Simulation summary

| Compound | Symmetry | System | Functional | Remark | Result | observed |
|---|---|---|---|---|---|---|
| AlB2-type ZrB2 | P6/mmm | - | vdW-DF2 | - | compression modulus 217 GPa | bulk modulus = 218 GPa |
| AgBiP2S6 | P-1 | - | r2SCAN+rVV10 | - | heat of formation -0.35 eV/atom | - |
| pyrite FeS2 | No. 205 | - | PBEsol, at 300 K with vibrations, on the crystal relaxed again in that | - | volume per atom 12.7 Å³ per atom | volume = 13.25 Å³/atom (295 K, diffraction) |
| AlAs | - | - | rev-vdW-DF2 | - | volume per atom 23.2 Å³ per atom | volume = 22.67 Å³/atom (diffraction) |
| IrSb3 | No. 204 | - | r2SCAN+D3 | - | lattice constant a 9.282 angstrom | a = 9.253 Å (skutterudite, 298 K) |
| KF | No. 225 | - | B3LYP | - | volume per atom 19.6 Å³ per atom | volume = 19.11 Å³/atom (diffraction) |
| NaH3Se2O6 | No. 14 | - | MS2 | - | volume per atom 12.2 Å³ per atom | - |
| scheelite-type NaIO4 | - | - | r2SCAN+D3 | - | lattice constant a 5.275 angstrom; c-axis length 11.717 angstrom | a = 5.32, c = 11.93 Å (scheelite type) |
| thiospinel ZnCr2S4 | - | - | PBE0 | - | elastic constant C33 146 GPa; elastic constant C44 56.6 GPa; elastic constant C66 56.6 GPa | - |
| C15 GdRh2 | - | - | PBE | - | net magnetic moment μ 2.34 Bohr magnetons per atom | saturation moment per atom = 2.343 μB (magnetisation in fields up to 50 kOe) |
| chalcopyrite ZnSnAs2 | I-42d | - | HSE06, corrected for spin-orbit coupling | - | heat of formation -0.25 eV/atom | formation enthalpy = -58.6 kJ/mol |
| MoI2 | No. 64 | - | HSE06+D3 | - | lattice constant a 15.235 angstrom; b-axis length 12.368 angstrom; c-axis length 12.351 angstrom | a = 15.803, b = 12.562, c = 12.562 Å (diffraction, on the paper's own axes) |
| B2 ScIr | - | - | PBE+D3 | - | lattice constant a 3.191 angstrom | a = 3.205 Å (CsCl type) |
| B-type Sm2O3 | - | structure relaxed at the r²SCAN level | DD-r2SCANH | 4f levels left out | theoretical bandgap energy 6.21 eV | Sm2O3 (B-form, C2/m): optical gap = 5.04 eV (film, 298 K, UV absorption edge) |
| MoF5 | No. 12 | - | PBEsol | it relaxed far from the starting structure | spin magnetic moment of Mo 0.41 μB | - |
| Y5Sn3 | P63/mcm | - | LAK | - | net magnetic moment μ 0.00 Bohr magnetons per atom | - |
| eta-TiNi3 | - | - | PBE+D3 | - | elastic constant C33 403 GPa; elastic constant C44 94.7 GPa; elastic constant C66 114 GPa | - |
| Na2O2 | P-62m | - | AM05 | - | lattice constant a 6.245 angstrom; c-axis length 4.480 angstrom | a = 6.22, c = 4.47 Å (hexagonal) |
| EuZn2P2 | No. 164 | - | r2SCAN+rVV10 | - | net magnetic moment μ 1.40 Bohr magnetons per atom | saturation moment per atom = 1.4 μB (trigonal anti-La2O3 (CaAl2Si2) type, single crystal, in a saturating field, magnetisation versus field) |
| Re2C | No. 194 | - | PBEsol, Reuss's bound at 300 K, on the crystal relaxed again in that | - | compression modulus 417 GPa | bulk modulus = 375 GPa (single crystal, single-crystal XRD under compression) |
| Cr5Ge3 | No. 140 | - | optB88-vdW | - | heat of formation 0.06 eV/atom | - |
| rock-salt NbC | - | - | HSE06 | - | compression modulus 332 GPa | bulk modulus = 311 GPa (NaCl type) |
| AlI3 | No. 14 | - | PBE0 | - | theoretical bandgap energy 5.13 eV | - |
| farringtonite Mg3(PO4)2 | P21/c | - | HSE06 | - | heat of formation -2.76 eV/atom | formation enthalpy = -3745.1 kJ/mol (powder, 298.15 K, weighted average of calorimetric and third-law values, calorimetry and equilibrium data) |